DFT results

## SiGe (No. 8)
MACE-MPA-0 (machine-learned potential) results
volume: 21.7 Å³ per atom

## KBaFe4As4 (No. 12), +2.25% biaxial strain in the (100) plane, other dimensions held
MACE-MPA-0 (machine-learned potential) results
energy relative to the unstrained cell: 10.85 meV/atom
mean in-plane stress, positive in tension: 3.711 GPa

## MoReSe4 (No. 187)
LDA results
density of states within about 0.2 eV of the Fermi level: 0.526 states/eV per atom

## InAs, +1.5% uniaxial strain along [111]
GFN1-xTB (tight binding) results
volume: 28.3 Å³ per atom
expt.: unstrained InAs (F-43m): volume 27.79 Å³/atom (diffraction)

## GaSe, two-dimensional crystal, +1.6% uniaxial strain along a shortest lattice vector
PET-MAD-S 1.6+D3(BJ) (machine-learned potential) results
energy relative to the unstrained cell: 1.761 meV/atom
uniaxial stress, positive in tension: 1.133 N/m

## Sc6GaN7 (No. 71), +1% biaxial strain in the (100) plane
PBEsol results
longest distance from N to its first shell of neighbours: 2.256 Å
strain normal to the (100) plane: -0.449 %

## SnZr2S6, sheet
PBE results
calculated band gap: 0.72 eV

## IrMoO5 (No. 38)
r2SCAN results
formation energy: -1.41 eV per atom